Computed values

Zr3VC2N2 (#160) by PET-OMAD-S (machine-learned potential) → compression modulus 238 GPa
Mg3Pb3S4Se2 (#8) by SevenNet-l3i5 (machine-learned potential) → compression modulus 48 GPa
Ir2GaBi (#187) by PET-OMAD-S (machine-learned potential) → compression modulus 148 GPa
Mg5ZnS5Se (#3) by PET-OMAD-S (machine-learned potential) → compression modulus 56 GPa
LuSi2NbO8 (#119) by GGA-PBEsol → compression modulus 219 GPa
Ge9C (#44) by PET-OMat-S (machine-learned potential) → compression modulus 65 GPa
Ge3S2Se (#164) by PET-OMat-S (machine-learned potential) → compression modulus 58 GPa
RbF (#216) by GGA-PBE → compression modulus 18 GPa; vs expt.: RbF (Fm-3m): bulk modulus 26.7 GPa (ultrasonic)
Th2InH4 (#140) by GGA-PBEsol → compression modulus 104 GPa
rock-salt BaTe (#225) by rSCAN → compression modulus 30 GPa; vs expt.: bulk modulus 29.4 GPa
otavite (CdCO3) by r²SCAN → compression modulus 107 GPa; vs expt.: bulk modulus 98 GPa (powder, 295 K, X-ray P-V data to 7.3 GPa)
orthorhombic FeS2 by GGA-PBEsol → compression modulus 174 GPa; vs expt.: bulk modulus 146.5 GPa (powder, high-pressure X-ray diffraction)
Pb2GaNbO6 (#123) by SevenNet-l3i5 (machine-learned potential) → compression modulus 154 GPa
ordered Ge1.5Si1.5N4 (#146) by GGA-PBEsol → compression modulus 229 GPa
B2CS (#160) by PET-MAD-S 1.6 (machine-learned potential) → compression modulus 174 GPa
CsAlSe2 (#227) by MACE-MPA-0 (machine-learned potential) → compression modulus 28 GPa
zinc-blende GaP (F-43m) by RPBE+D3 → compression modulus 81 GPa; vs expt.: bulk modulus 87.4 GPa (zincblende, EXAFS)
MoZrN2 (#123), on the lattice of HfZrN2 by GGA-PBEsol → compression modulus 226 GPa
PdCo2Si3 (P4mm) by SevenNet-l3i5 (machine-learned potential) (remark: doubtful: it relaxed to a cell whose proportions differ from the given one's by over 8%) → compression modulus 183 GPa
B2 RuAl (Pm-3m) by PET-OMat-S (machine-learned potential) → compression modulus 195 GPa; vs expt.: bulk modulus 208 GPa
Th2Cu (I4/mcm) by GGA-PBEsol → compression modulus 82 GPa
PdNi3Ge2Si2 (#6) by PET-OMat-S (machine-learned potential) → compression modulus 141 GPa
rock-salt LiCl (#225) by revPBE → compression modulus 28 GPa; vs expt.: bulk modulus 29.8 GPa (rocksalt, 298 K, isothermal, from compiled compressibilities)
WMoRu6 (P-6m2) by MACE-MPA-0 (machine-learned potential) → compression modulus 323 GPa